Simulation summary

Within r2SCAN+rVV10, Pb replacing Al (Pb_Al) in tetragonal AlPO4 (aluminium orthophosphate) (I-4, No. 82) (under -1% of biaxial strain in the (001) plane, 1 in 8) is found to have a total magnetic moment per cell of 1 Bohr magnetons and a maximum spin magnetic moment on a single atom of 0.217 Bohr magnetons.
Within r²SCAN, hexagonal Mn3Sn (P63/mmc, No. 194) is found to have a maximum spin magnetic moment on a single atom of 2.792 Bohr magnetons. In the lab, it shows an ordered moment of 3 μB (for Mn, by neutron diffraction).
The (100) surface of Cu3In2AlO6 (C2/m) (7.0 Å film) was studied in PBEsol, where its average nearest-neighbor distance equals 1.846 angstrom, its slab thickness d between the centres of the outermost atoms equals 6.396 angstrom and its minimum distance between any two atoms equals 1.786 angstrom.
Within HSE06@PBE, rhombohedral CaCl2 (calcium dichloride) (R-3m, No. 166) is found to have a calculated bandgap of 6.89 eV. As measured, CaCl2 (Pnnm) has a band gap of 10.5 eV (single crystal, XPS and quantum yield).
Within vdW-DF-cx, MnP-type nickel monosilicide (Pnma, No. 62) (remark: doubtful: it includes the strain energy of another functional's geometry) is found to have an enthalpy of formation of -0.54 eV atom⁻¹. When it is measured, the formation enthalpy is -89.6 kJ/mol (298 K).
Within r²SCAN, monoclinic Fe3Co2Ni7 (P2/m, No. 10) is found to have a density of electronic states g(E) within roughly 0.4 eV on either side of the Fermi level of 0.538 states/eV per atom, an electron spin polarization in an energy window around EF of -46.84 % and a maximum spin magnetic moment on a single atom of 3.101 Bohr magnetons.
Within PET-MAD-S 1.6 (machine-learned potential), the (11-20) surface of Ga2CS (R3m) (7.0 Å film) is found to have a surface energy of 1.11 J m⁻².
Within PET-OMAD-S (machine-learned potential), the (100) surface of D022 TiAl3 (I4/mmm) (5.7 Å film) is found to have a surface energy of 1.88 J m⁻².
Li replacing Ag (Li_Ag) in L11 PtAg (6.25% Li) was studied in LAK, where its density of electronic states g(E) within roughly 0.4 eV on either side of the Fermi level equals 0.422 states/eV per atom.
Within PBE+D3(BJ), Bi replacing Mo (Bi_Mo) in 2H-moly disulfide (1 in 8) is found to have a unit-cell parameter a of 3.254 angstrom, a c of 11.87 angstrom, a mean dopant-site bond length (CN = 6) of 2.619 angstrom and a relative change in mean atomic volume of 5.077 %.
Within PBE, a (111)-cut slab of NbIr3 (about 9 Å thick) is found to have a vacuum work function of 5.19 eV.
Cd replacing Al (Cd_Al) (site 2 of 4) in trigonal InAl2N3 (P3m1, No. 156) (1 in 12) was studied in r2SCAN+D4 (remark: doubtful: it includes the strain energy of another functional's geometry), where its energy of substitution equals 5.29 eV.